{"formula": "double perovskite cesium sodium iron chloride", "xc": "r²SCAN", "highest spin moment of any atom [μ_B]": 4.072, "observed": "ordered moment 3.4 μB (for Fe, 1.5 K, neutron powder diffraction)"}
{"formula": "Cs2NaCrF6", "sg": "Fm-3m", "case": "(110) surface, 9.2 Å film", "xc": "r²SCAN", "highest spin moment of any atom [μ_B]": 2.556}
{"formula": "CuMg2TeO6", "sg": "P1", "case": "neutral V_Mg center (6-fold site), 30-atom cell", "xc": "TASK", "highest spin moment of any atom [μ_B]": 0.843}
{"formula": "ErH2O2Cl", "sg": "P21/m", "xc": "PBEsol", "highest spin moment of any atom [μ_B]": 2.880}
{"formula": "A-type yttrium oxide", "case": "N_O center (6-fold site), 1 in 18", "xc": "r2SCAN+D3(BJ)", "remark": "doubtful: differences from other cells or methods may come from unequal k-meshes, smearings or other settings", "highest spin moment of any atom [μ_B]": 0.808}
{"formula": "AgCuF6 (silver copper fluoride)", "sg": "P312", "xc": "N12", "highest spin moment of any atom [μ_B]": 0.608}
{"formula": "ZnRuLaSr3O8", "sg": "Amm2", "xc": "HSE06", "highest spin moment of any atom [μ_B]": 2.109}
{"formula": "CrBr2 (chromium(II) bromide)", "sg": "P42/mnm", "case": "(001)-oriented surface, 7.5 Å film", "xc": "HISS", "highest spin moment of any atom [μ_B]": 3.840}